Calculated properties

BLYP run on MoPt, (100) film, about 11 Å thick ({0001} on the underlying hexagonal axes), with Ti for the outermost Mo finished: density of states within about 0.2 eV of the Fermi level = 1.111 states/eV per atom
PBE+D3(BJ) run on SbOBr (space group P4/nmm), sheet, 1 layer finished: electron affinity = 4.9 eV
PBE run on InGaAl2N4 (space group Cm), neutral N vacancy (site 8 of 8), 32-atom cell (remark: doubtful) finished: net spin moment of the cell = 0.100 μB, largest spin moment on one atom = 0.005 μB
PBE0@PBE run on beta-indium monoselenide finished: theoretical band gap = 1.7 eV; vs expt.: band gap 1.27 eV (300 K, optical absorption)
rev-vdW-DF2 run on TaNb2C3 (space group No. 71) finished: density of states within about 0.2 eV of the Fermi level = 0.325 states/eV per atom
rSCAN run on CrSiS3, sheet (remark: not the ground state) finished: ionization energy = 6.4 eV
PBEsol run on MoSSe, Cl at the S position (Cl(S)) in a sheet, under +1% of biaxial strain in its plane, 1 in 12 finished: theoretical widest gap near the Fermi level = 1.497 eV, theoretical gap between filled and empty levels = 0.000 eV
PBE run on chalcopyrite copper gallium diselenide, (110) surface plane, 6.0 Å film finished: theoretical band gap = 0.8 eV; vs expt.: bulk CuGaSe2 (I-42d): band gap 1.69 eV (single crystal, listed with 7.7 K photoluminescence data)